{"compound": "lanthanum oxide", "space_group": "Cmc21", "experiment": "La2O3 (P-3m1): formation enthalpy -430.5 kcal/mol (298 K)", "method": "DFT-r2SCAN", "formation energy [eV/atom]": -3.58}
{"compound": "TcIrB4", "space_group": "Pmm2", "method": "r²SCAN+rVV10", "formation energy [eV/atom]": -0.30}
{"compound": "antiperovskite trisodium oxybromide", "method": "r²SCAN+rVV10", "formation energy [eV/atom]": -1.57}
{"compound": "intermetallic PtTlBi", "space_group": "F-43m", "method": "DFT-PBEsol", "formation energy [eV/atom]": -0.12}
{"compound": "zirconium trisulfide", "space_group": "P21/m", "experiment": "formation enthalpy -619.8 kJ/mol (powder, assessed value from Chemical Thermodynamics of Zirconium)", "method": "r²SCAN+rVV10", "formation energy [eV/atom]": -1.44}
{"compound": "MoSi2-type Zr2Pd", "method": "DFT-r2SCAN", "formation energy [eV/atom]": -0.49}
{"compound": "thallium silver sulfide TlAgS", "space_group": "Pnma", "experiment": "formation enthalpy -72.91 kJ/mol, or -0.2519 eV/atom (298 K, EMF)", "method": "DFT-r2SCAN", "formation energy [eV/atom]": -0.29}
{"compound": "TaAs2S2", "space_group": "P3m1", "method": "r²SCAN+D3", "formation energy [eV/atom]": -0.70}
{"compound": "intermetallic Co3Cu2Be2Al2", "space_group": "I4mm", "method": "DFT-r2SCAN", "formation energy [eV/atom]": -0.28}
{"compound": "bismuth niobate", "space_group": "C2/c", "method": "DFT-HSE06", "formation energy [eV/atom]": -2.12}
{"compound": "potassium tin tantalum oxide KSn2Ta3O10", "space_group": "P4/mmm", "method": "DFT-r2SCAN", "formation energy [eV/atom]": -2.49}
{"compound": "YTh3C4", "space_group": "Pm-3m", "method": "DFT-r2SCAN", "formation energy [eV/atom]": -0.37}
{"compound": "CaB8O6", "space_group": "R-3m", "method": "DFT-r2SCAN", "formation energy [eV/atom]": -1.74}
{"compound": "TcSO6F", "space_group": "P21/c", "method": "r²SCAN+rVV10", "formation energy [eV/atom]": -1.45}
{"compound": "Na4BN2(N3)", "space_group": "P2/m", "method": "DFT-r2SCAN", "formation energy [eV/atom]": -0.40}
{"compound": "ScCo3B2", "space_group": "P6/mmm", "method": "DFT-r2SCAN", "formation energy [eV/atom]": -0.46}
{"compound": "intermetallic BaCaTl", "space_group": "I4mm", "method": "DFT-PBEsol", "formation energy [eV/atom]": -0.34}
{"compound": "lithium zirconium chloride", "space_group": "P-31m", "method": "r²SCAN+rVV10", "formation energy [eV/atom]": -2.15}
{"compound": "Ag2ZnSiS4", "space_group": "Pc", "method": "DFT-HSE06", "formation energy [eV/atom]": -0.62}
{"compound": "strontium cobalt phosphide SrCo2P2", "space_group": "I4/mmm", "method": "DFT (LDA)", "formation energy [eV/atom]": -0.97}
{"compound": "terbium iron boride TbFe2B2", "space_group": "I4/mmm", "method": "DFT-PBEsol", "formation energy [eV/atom]": -0.48}
{"compound": "NbS", "space_group": "P-6m2", "method": "DFT-r2SCAN", "formation energy [eV/atom]": -1.08}
{"compound": "Pb3I2Br4", "space_group": "P-3m1", "method": "r²SCAN+rVV10", "formation energy [eV/atom]": -0.92}
{"compound": "intermetallic KAu4Cd2", "space_group": "I4/mmm", "method": "DFT-r2SCAN", "formation energy [eV/atom]": -0.26}